Simulation summary

CoNiSi₄ [Pmmn], point defect Cu_Co, 1 in every 4 substituted by PBEsol -> density of states within about 0.4 eV of the Fermi level 0.213 states/eV per atom
HfZr₂NbN₄ [P4/mmm], point defect Bi_Zr, 1 in every 8 substituted by r2SCAN+SOC -> density of states within about 0.4 eV of the Fermi level 0.341 states/eV per atom
Mg₂YCu₂Ge₂ [R-3m], point defect Sn_Ge, 1 in every 8 substituted by optB88-vdW -> density of states within about 0.4 eV of the Fermi level 0.237 states/eV per atom
La₂TaIr₃Si₄ [P-4m2] by HISS -> density of states within about 0.4 eV of the Fermi level 0.436 states/eV per atom
BaAu₂SnSb [I-4m2], point defect V_Sb (q = 0), 25-atom host supercell by HSE06 -> density of states within about 0.4 eV of the Fermi level 0.403 states/eV per atom
ZrCu₇Al₅ [C2], point defect V_Cu (q = 0) (site 1 of 3), 26-atom host supercell by EV93 -> density of states within about 0.4 eV of the Fermi level 0.337 states/eV per atom
Ca5Ir3O12 [P-62m], In substituting for Ir, 1 in 6 by TM -> density of states within about 0.4 eV of the Fermi level 0.575 states/eV per atom
BaRh₂B₂ [I4/mmm] by r2SCAN+SOC -> density of states within about 0.4 eV of the Fermi level 0.264 states/eV per atom
SrAuAl₄Ge₂ [R-3m], point defect V_Sr (q = 0), 32-atom host supercell by BLYP -> density of states within about 0.4 eV of the Fermi level 0.281 states/eV per atom
Co2ZrSi2 [I4/mmm], W substituting for Zr, 1 in 5 by rev-vdW-DF2 -> density of states within about 0.4 eV of the Fermi level 0.578 states/eV per atom
Ca₂Ir₃AuGe₄ [P-4m2], point defect V_Ge (q = 0) (site 2 of 3), 40-atom host supercell by LDA -> density of states within about 0.4 eV of the Fermi level 0.567 states/eV per atom
Pt₇In [Fm-3m], point defect Ag_In, 1 in every 4 substituted by optPBE-vdW -> density of states within about 0.4 eV of the Fermi level 1.096 states/eV per atom
CsCl-type NpAs [Pm-3m] by r2SCAN -> density of states within about 0.4 eV of the Fermi level 0.917 states/eV per atom, spin polarisation near the Fermi level 91.76 %, largest spin moment on one atom 3.758 μB [observed: NpAs (Fm-3m): ordered moment = 2.5 μB (for Np)]
Pt₉CuIn₂ [P4/mmm] by HSE06 -> density of states within about 0.4 eV of the Fermi level 0.608 states/eV per atom
Hf3Si2 [P4/mbm], Sb substituting for Si, 1 in 12 by r2SCAN -> density of states within about 0.4 eV of the Fermi level 0.595 states/eV per atom
ordered Sr₀.₅Ca₀.₅Bi₃ [P4/mmm], point defect Y_Sr, 1 in every 4 substituted by r2SCAN+rVV10 (remark: doubtful) -> density of states within about 0.4 eV of the Fermi level 0.526 states/eV per atom
Hf₆ZrN₇ [C2/m] by PBEsol (remark: doubtful: it relaxed to a cell whose proportions differ from the given one's by over 8%) -> density of states within about 0.4 eV of the Fermi level 0.307 states/eV per atom
In₄Sn₄BiSb₃ [P3m1] by SOGGA11 -> density of states within about 0.4 eV of the Fermi level 0.427 states/eV per atom
In5GaN3PAs2 [Cm] by r2SCAN -> density of states within about 0.4 eV of the Fermi level 0.102 states/eV per atom, energy of mixing from In6N3PAs2 and Ga6N3PAs2 in the P31m structure -44.25 meV/atom
Ba2PtCuSb2 [P-6m2], Ge substituting for Sb (next to 3 Pt), 1 in 8 by MS-PBEl -> density of states within about 0.4 eV of the Fermi level 0.365 states/eV per atom
CoGaGe [Pnma], As substituting for Ge, 25% As by AM05 -> density of states within about 0.4 eV of the Fermi level 0.580 states/eV per atom
Sc₂RhGa₈ [Cmmm], point defect V_Ga (q = 0) (site 3 of 3), 33-atom host supercell by rev-vdW-DF2 -> density of states within about 0.4 eV of the Fermi level 0.367 states/eV per atom
BaSi6 [Cmcm], neutral B interstitial, 28-atom cell by SOGGA -> density of states within about 0.4 eV of the Fermi level 0.343 states/eV per atom
Zr₆VTe₂ [P-62m], point defect Br_Te, 16.7% Br doping by SOGGA -> density of states within about 0.4 eV of the Fermi level 0.886 states/eV per atom